compound	symmetry	method	remark	heat of formation [eV per atom]	measured
GeTi2O6	C2	AM05	doubtful: it includes the strain energy of another functional's geometry	-2.52	-
Bh CoPt	P-6m2	optB88-vdW	doubtful: it includes the strain energy of another functional's geometry	0.00	CoPt (P4/mmm): formation enthalpy = -25 kJ/mol (thermochemical compilation)
AsTaS4	Cmmm	PW91	doubtful: it includes the strain energy of another functional's geometry	-0.40	-
Ga3Ge2	R-3m	r2SCAN+rVV10	doubtful: it includes the strain energy of another functional's geometry	0.33	-
CaMgCuS3	P-62c	PBEsol	-	-1.10	-
LaYPt4Pb4	P4mm	LDA	doubtful: it includes the strain energy of another functional's geometry	-0.47	-
BiVN2Br2	Amm2	PBE+D3(BJ)	-	0.54	-
Pb6C5Ge	Pmm2	r2SCAN	-	1.24	-
Cr3GeN	R-3m	MACE-MPA-0 (machine-learned potential)	-	-0.25	-
Mn2Ge2O7	C2/m	PBE+U	-	-1.99	-
NbMo	Pm-3m	PBEsol	-	-0.13	-
HfTi2IrSi4	Pm	PBE	-	-0.62	-